First-principles data

DFT-LDA gives cubic RbAu (Pm3̄m) a cell volume per atom of 28 Å^3/atom. As measured, it has a volume of 34.41 Å³/atom (293 K, diffraction).

GGA-PBE gives NaCl-type LiI a cell volume per atom of 28 Å^3/atom. Measurements on it find a volume of 27.00 Å³/atom (diffraction).

MACE-MPA-0 (machine-learned potential) gives cubic BaSrFeBiO₆ (F4̄3m) ((001) in-plane biaxial strain of +2.4%) (remark: not the ground state) a cell volume per atom of 15 Å^3/atom.

GGA-PBE gives 4H-SiC (external pressure of 2 GPa) a cell volume per atom of 10 Å^3/atom. Experimentally, SiC (24-layer polytype, R3m) at ambient pressure has a volume of 10.37 Å³/atom (diffraction).

MACE-MPA-0 (machine-learned potential) predicts that CrB-type ZrSi ((010) in-plane biaxial strain of -0.75%) has a cell volume per atom of 17 Å^3/atom. In experiments on unstrained ZrSi (Cmcm), the volume is 17.49 Å³/atom (diffraction).

GGA-PBE predicts that CsBa2AsBr2 (P-6m2) has a cell volume per atom of 42 Å^3/atom.

GGA-PBEsol gives orthorhombic CoFe (Cmmm) (external pressure of 4 GPa) a cell volume per atom of 11 Å^3/atom. Measurements on CoFe (Pm-3m) at ambient pressure find a volume of 11.66 Å³/atom (diffraction).

SevenNet-l3i5 (machine-learned potential) gives monoclinic Y₆AlGaN₈ (C2/m) a cell volume per atom of 13 Å^3/atom.

GGA-PBE predicts that triclinic CuWO₄ (P1̄) ((010) in-plane biaxial strain of -1.5%) has a cell volume per atom of 12 Å^3/atom. Experiment gives unstrained CuWO4 (P-1) a volume of 11.10 Å³/atom (diffraction).

GGA-PBE gives Bi2FeAlO6 (P4/mmm) a cell volume per atom of 11 Å^3/atom.

GGA-PBEsol predicts that orthorhombic HfWO₅ (Pmc2₁) has a cell volume per atom of 19 Å^3/atom.

MACE-MPA-0 (machine-learned potential) gives ilmenite-type ZnSnO3 (R-3) a cell volume per atom of 12 Å^3/atom.